First-principles data

* PbF2 (space group P-62m): r²SCAN+rVV10 mean atomic volume 15.3 Å³ per atom [expt.: PbF2 (Fm-3m): volume = 18.02 Å³/atom (diffraction)]
* BiNiO3 (bismuth nickelate) (space group Pm): r²SCAN+U computed lowest direct bandgap 0.76 eV
* AsCaLa (space group P4/nmm): r²SCAN+rVV10 mean atomic volume 27.5 Å³ per atom
* FeCl2 (iron(II) chloride) (space group C2/m), bands: r2scan: constrained RPA (on r²SCAN's bands without spin) U_cRPA (frontier d bands) 5.3 eV, on-site exchange interaction J of the frontier d bands in the constrained random-phase approximation 0.56 eV, U_cRPA/W for the frontier d states 1.96
* FN3Na2 (space group C2/m): DFT (r2SCAN) net spin moment 0.00 μB/atom
* BFeNiO4 (space group Pnma): DFT (r2SCAN) highest magnetic moment on any atom 3.83 μB, magnetization 0.00 T, energy of the lowest non-ferromagnetic order relative to the ferromagnetic state -111 meV per magnetic atom
* LaMoN3 (space group R3c): GW (G0W0@r²SCAN) computed E_gap 1.82 eV
* K2FeSe2 (space group Ibam): hybrid DFT (HSE06) net spin moment 0.00 μB/atom